Calculated properties

| Crystal | Space group | Case | Theory | Result | expt. |
|---|---|---|---|---|---|
| TaTiCN | R3m | neutral native C interstitial, 28-atom supercell | r²SCAN | maximum change in position of a host atom 0.382 Å | - |
| AlNiY | P31m | Li on the Ni site (9-fold site), 1-in-9 replacement | r²SCAN | density of states within about 0.4 eV of the Fermi energy 0.695 states/eV per atom | - |
| half-Heusler PtTiGe (110) surface | - | 12.5 Å slab | PET-MAD-S 1.6+D3(BJ) (machine-learned potential) | surface energy σ 2.38 J/m² | - |
| monoclinic ZrO2 | P21/c | - | PBE | V/N 11.9 Å³/atom | volume 11.72 Å³/atom (diffraction) |